B2 Co3 Sc1 in P6/mmm, +3% uniaxial strain along [11-20] | TM | density of states within about 0.2 eV of the Fermi level 0.539 states/eV per atom | energy relative to the unstrained cell 7.948 meV/atom | uniaxial stress, positive in tension 8.415 GPa
hexagonal CoNiP in P-62m | PBEsol | density of states within about 0.2 eV of the Fermi level 0.674 states/eV per atom
Ca1 Ga2 Pd1 Si1 in Imm2 | PBEsol | density of states within about 0.2 eV of the Fermi level 0.311 states/eV per atom | shear modulus (Hill average) 37.62 GPa | Young's modulus (Hill average) 98.93 GPa | Drude plasma energy (mean over directions) 4.962 eV | resistivity times mean free path, ρλ (mean over directions) 15.79 10⁻¹⁶ Ω m² | Poisson's ratio (Hill average) 0.315
Zr3C2 in R3m | optB88-vdW | density of states within about 0.2 eV of the Fermi level 0.547 states/eV per atom
C1 N4 Nb4 Ti1 in P3m1 | PBEsol | density of states within about 0.2 eV of the Fermi level 0.481 states/eV per atom | shear modulus (Hill average) 187.0 GPa | Young's modulus (Hill average) 467.6 GPa | elastic constant C11 556.7 GPa | elastic constant C12 204.0 GPa | elastic constant C13 125.5 GPa; vs experiment: C1 N4 Nb4 Ti1 (alloy, Fm-3m): Young's modulus = 460 GPa (sound velocity)
Ni2 Si2 Sr1 in I4/mmm, -3.6% biaxial strain in the (001) plane | optB88-vdW | density of states within about 0.2 eV of the Fermi level 0.596 states/eV per atom | energy relative to the unstrained cell 20.93 meV/atom | mean in-plane stress, positive in tension -5.502 GPa
Cu3 Mo1 Ti4 in P4mm | revTPSS | density of states within about 0.2 eV of the Fermi level 0.847 states/eV per atom
P2 Sb2 Sc1 Ti3 in P3m1 | r²SCAN | density of states within about 0.2 eV of the Fermi level 0.551 states/eV per atom
Ba2AgAuAs2 in P-6m2 | TASK | density of states within about 0.2 eV of the Fermi level 0.020 states/eV per atom
Ir1 Ta3 in Pm-3n, on the lattice of Mo3Ir | r²SCAN | density of states within about 0.2 eV of the Fermi level 0.371 states/eV per atom
ordered Ta0.25Nb0.75Mo in Pmm2 | r²SCAN | density of states within about 0.2 eV of the Fermi level 0.958 states/eV per atom
L11-ordered AuCu | OFR2 | density of states within about 0.2 eV of the Fermi level 0.307 states/eV per atom | mean Fermi velocity 11.08 10⁵ m/s
Cu1 Ge2 Pd1 Sr1 in I-4m2, at 4 GPa | LDA | density of states within about 0.2 eV of the Fermi level 0.462 states/eV per atom
As1 B3 In1 N3 in R3m | r²SCAN | density of states within about 0.2 eV of the Fermi level 0.075 states/eV per atom
titanium digermanide (TiGe2) in P6_222 | PBEsol | density of states within about 0.2 eV of the Fermi level 0.447 states/eV per atom
Al1 Ba1 Zn2 in R-3m | vdW-DF3-opt2 | density of states within about 0.2 eV of the Fermi level 0.661 states/eV per atom | mean Fermi velocity 4.990 10⁵ m/s